First-principles data

At the PET-OMAD-S (machine-learned potential) level, ordered Sr0.25Ca0.75Cu in P3m1 (uniaxial strain ε = -1% along [1-100]) shows a mean atomic volume of 26.7 A^3/atom.
According to rev-vdW-DF2, MnSe in P-3m1 (+2% biaxial strain in the (0001) plane) (remark: doubtful: it relaxed to a cell whose proportions differ from the given one's by over 8%) has a mean atomic volume of 23.2 A^3/atom. As measured, unstrained MnSe (P63mc) has a volume of 24.70 Å³/atom (diffraction).
At the rSCAN level, Mg2Hg2S3Se in R3m (remark: doubtful: it includes the strain energy of another functional's geometry) shows a ΔH_f of -0.91 eV atom⁻¹.
According to HSE06 hybrid DFT, CuBiW2O8 in P1 (external pressure of 10 GPa) has a computed bandgap of 1.02 eV. In the lab, CuBiW2O8 (P1) at ambient pressure shows a band gap of 1.97 eV (powder, band-edge photoluminescence).
According to M11-L, ScHI2 in R3m (+1.5% shear strain between [1-100] and [0001]) (remark: doubtful: the result may have an error that comes from the set-up or the analysis) has an effective mass of electrons of 1.42 m_0.
According to MACE-MPA-0 (machine-learned potential), MnNiZn6 in Fm-3m (remark: not the ground state) has a mean atomic volume of 13.6 A^3/atom.
At the HSEsol level, Hf3TaBi2As2 in P3m1 (lattice fixed to that of Hf3ZrBi2As2) shows a computed bandgap of 0.00 eV.
According to PBEsol+D3(BJ), C8H6S2 in P21/c (uniaxial strain ε = +1.5% along [001]) has a m_h* (harmonic average over directions) of 4.822 m_0.
At the r2SCAN meta-GGA level, Ge6S3Se2Te in Cm (+1.2% equibiaxial strain in (001)) shows a computed minimum direct band gap of 0.230 eV.
According to SCAN, CsAlTe2 in C2/c has a mean atomic volume of 41.4 A^3/atom.
At the HSE06 hybrid DFT level, Ag8In3Sn in R3m (uniaxial strain ε = +3% along [0001]) shows a computed bandgap of 0.00 eV.
According to TM, TaTiNi2 in P4/mmm has a computed bandgap of 0.00 eV.